{"formula": "Yb3AsN", "sg": "Pm-3m", "xc": "DFT (r2SCAN)", "magnetic moment [μB per atom]": 0.00}
{"formula": "monoclinic Co2NBr", "sg": "C2", "xc": "r2SCAN+rVV10", "magnetic moment [μB per atom]": 0.00}
{"formula": "CoBe3", "sg": "Pm-3m", "xc": "DFT (r2SCAN)", "bulk modulus [GPa]": 155}
{"formula": "Fe2CrO4", "sg": "Imma", "xc": "hybrid DFT (HSE06)", "band gap by HSE06 [eV]": 1.48}
{"formula": "orthorhombic CsCrF5", "sg": "Pnma", "xc": "r2SCAN+rVV10", "volume [Å³ per atom]": 16.3}
{"formula": "Si2OF6", "sg": "C2/m", "xc": "r2SCAN+D4", "formation energy [eV per atom]": -3.34}
{"formula": "Ra2AcBiO6", "sg": "R-3", "xc": "r2SCANh", "magnetic moment [μB per atom]": 0.00}
{"formula": "monoclinic Cs3Ag4C16Cl7", "sg": "Pm", "xc": "r2SCAN+rVV10", "magnetic moment [μB per atom]": 0.00}
{"formula": "monoclinic Cr3O5", "sg": "C2/m", "xc": "r2SCAN+U", "density [g/cm³]": 4.57, "energy above competing phases [meV/atom]": 121, "states at Fermi level [per eV per atom]": 0.40}
{"formula": "tetragonal SrPdPb2Bi", "sg": "I4mm", "xc": "DFT (r2SCAN)", "volume [Å³ per atom]": 29.8}
{"formula": "orthorhombic RbLuMnSe3", "sg": "Cmcm", "xc": "r2SCAN+rVV10", "density [g/cm³]": 5.53, "energy above competing phases [meV/atom]": -5, "cohesive energy [eV/atom]": 4.46}
{"formula": "NaCu2SiO4", "sg": "I-42m", "xc": "DFT (r2SCAN)", "bulk modulus [GPa]": 113}
{"formula": "orthorhombic ReB", "sg": "Cmcm", "xc": "DFT (r2SCAN)", "density [g/cm³]": 16.29, "cohesive energy [eV/atom]": 6.95, "states at Fermi level [per eV per atom]": 0.43}
{"formula": "triclinic NiMnV2O6", "sg": "P1", "xc": "r2SCAN+U", "density [g/cm³]": 5.07, "energy above competing phases [meV/atom]": 12}
{"formula": "tetragonal MnNiSi", "sg": "P4/nmm", "xc": "r2SCAN+rVV10", "volume [Å³ per atom]": 12.0}
{"formula": "cubic Ni2TiO4", "sg": "Fd-3m", "xc": "r2SCAN+U", "density [g/cm³]": 5.23, "energy above competing phases [meV/atom]": 3}
{"formula": "tetragonal ordered K0.2Na0.8Cl", "sg": "I4/mmm", "xc": "r2SCAN+rVV10", "formation energy [eV per atom]": -2.14}
{"formula": "tetragonal La3EuO4Cl4", "sg": "P4mm", "xc": "r2SCAN+D3", "magnetic moment [μB per atom]": 0.50}
{"formula": "rhombohedral EuZr(BO3)2", "sg": "R-3c", "xc": "the Hubbard-I limit (on PBEsol, with multiplets scaled to measurement)", "f ion's valence in the Hubbard-I limit": 2}
{"formula": "cubic RbSrAlF6", "sg": "F-43m", "xc": "DFT (r2SCAN)", "magnetic moment [μB per atom]": 0.00}
{"formula": "double perovskite Cs2KAgF6", "xc": "DFT (r2SCAN)", "bulk modulus [GPa]": 37}
{"formula": "hexagonal Li4PtSn", "sg": "P6/mmm", "xc": "DFT (r2SCAN)", "density [g/cm³]": 6.12, "cohesive energy [eV/atom]": 3.05, "states at Fermi level [per eV per atom]": 0.37}
{"formula": "tetragonal Rb2O", "sg": "P4/nmm", "measured": "Rb2O (Fm-3m): volume 25.52 Å³/atom (diffraction)", "xc": "DFT (r2SCAN)", "volume [Å³ per atom]": 24.9}
{"formula": "tetragonal CaPdBN", "sg": "P4/nmm", "xc": "DFT (r2SCAN)", "volume [Å³ per atom]": 13.5}